First-principles data

Calculations on Mg2GeSiN4 (P21) with DFT (LDA) yield a unit cell dimension a of 5.355 Å, a lattice parameter b of 5.037 Å and a c-axis lattice parameter of 6.498 Å.
Calculations on a (110) slab of vanadium cobalt silicide (VCoSi) (F-43m) (9.5 Å thick film) with DFT (r2SCAN) yield a specific surface energy of 2.95 J/m2.
With DFT-PBEsol, we obtain for a (110)-oriented slab of intermetallic NaBi (~12 Å slab cut parallel to {100} of the cubic parent structure, with Cd occupying the outermost Na sites) an average nearest-neighbor distance of 3.350 Å, a thickness d from the bottommost to the topmost atom of 9.590 Å and a nearest-neighbour separation between a substitutional atom and the host film of 3.328 Å.
With DFT-PBE, we obtain for a 2D sheet of HfSe2 (hafnium diselenide) a calculated bandgap energy of 0.49 eV.
With SevenNet-0 (machine-learned potential), we obtain for a 2D sheet of Nb2Te3S a formation enthalpy of -0.67 eV/atom.
With hybrid DFT (HSE06), we obtain for a 2D sheet of hexagonal graphite (carbon) (2 layers thick) an E_vac − E_F of 4.32 eV. In the lab, C (graphene, P63/mmc) shows a work function of 4.31 eV (monolayer, film, 300 K, scanning Kelvin probe microscopy with gold-calibrated tip).
Calculations on magnesium cadmium zinc oxide (MgCdZn2O4) (Amm2) with DFT (r2SCAN) yield an average volume per atom of 13.5 Å³/atom.
Calculations on the intermetallic ZrCuInBi(100) surface (P4/nmm) (4.2 Å thick film) with PW91 (remark: doubtful: it includes the strain energy of another functional's geometry) yield a specific surface energy of 0.53 J/m2.
With DFT (LDA), we obtain for a (11-20) slab of zirconium titanium carbide (ZrTiC2) (R-3m) (8.0 Å thick film) a density of electronic states g(E) within roughly 0.2 eV on either side of the Fermi level of 0.434 states/eV per atom.
Calculations on molybdenum cobalt platinum silicide (Mo2CoPtSi8) (P2/m) with DFT-PBEsol yield a density of electronic states g(E) within roughly 0.4 eV on either side of the Fermi level of 0.334 states/eV per atom.
Calculations on a 2D sheet of HfZrSeS3 with DFT-PBEsol yield an electron affinity (EA) of 5.26 eV.
Calculations on a 2D sheet of BiSbSeTe2 (R3m) (3 layers thick) with revPBE+D3(BJ) yield a cleaving energy of 0.69 J/m2.
With HSE06@PBE, we obtain for the (11-20) surface of InGaAl2N4 (P3m1) (4.9 Å film) a calculated bandgap energy of 2.08 eV.
Calculations on neutral antisite Mo on the Ta sublattice in intermetallic TaW6Mo (P2/m) (relative to the pure elements, supercell of 32 atoms) with MACE-MPA-0 (machine-learned potential) yield a defect formation enthalpy ΔH_f of 0.26 eV.
With DFT-PBE, we obtain for a (11-20)-oriented slab of ZnSe (zinc selenide) (approximately 8 Å thick) an electron affinity (EA) of 3.79 eV.
With MACE-MPA-0+D3(BJ) (machine-learned potential), we obtain for zirconium titanium tin sulfide (ZrTiSn2S8) (P2) a formation enthalpy of -0.98 eV/atom.
Calculations on Al substituting for Ga in wurtzite GaN (P63mc) (1 in 18) with LAK (remark: doubtful: it includes the strain energy of another functional's geometry) yield a substitution energy E_sub of -1.81 eV.
With PET-OMAD-S+D3(BJ) (machine-learned potential), we obtain for the rock-salt lithium chloride(001) surface (Fm-3m) (12.8 Å thick film) a specific surface energy of 0.40 J/m2.
With DFT-PBEsol, we obtain for a (010) slab of tantalum niobium boride (TaNbB2) (Amm2) (4.9 Å thick film) a density of electronic states g(E) within roughly 0.2 eV on either side of the Fermi level of 0.741 states/eV per atom.
Calculations on the TiAl3-type VPd3(100) surface (3.8 Å thick film) with DFT-PBEsol yield a density of electronic states g(E) within roughly 0.2 eV on either side of the Fermi level of 1.177 states/eV per atom, a spin polarisation near the Fermi level of 27.41 % and a highest spin moment of any atom of 1.120 μ_B.
Calculations on a (110) slab of stishovite (silica) (P42/mnm) (8.9 Å thick film) with HSE06@PBE yield an electron affinity (EA) of 3.52 eV. As measured, SiO2 (amorphous) has an electron affinity of 0.9 eV (300 K, approximate).
With PET-MAD-S 1.6 (machine-learned potential), we obtain for a neutral missing Cu atom in CuO (cupric oxide) (P42/mmc) (supercell size: 32 atoms, chemical potential limit: Cu-rich) a defect formation enthalpy ΔH_f of 1.53 eV.
With DFT-PBE, we obtain for the (11-20) surface of AgBiAsI (P3m1) (4.3 Å film) a calculated minimum vertical band gap of 1.293 eV.
Calculations on barium silver arsenide (BaAgAs) (P63/mmc) with DFT (LDA) yield an average volume per atom of 25.8 Å³/atom. Experiment gives BaAgAs (P63/mmc) a volume of 27.32 Å³/atom (diffraction).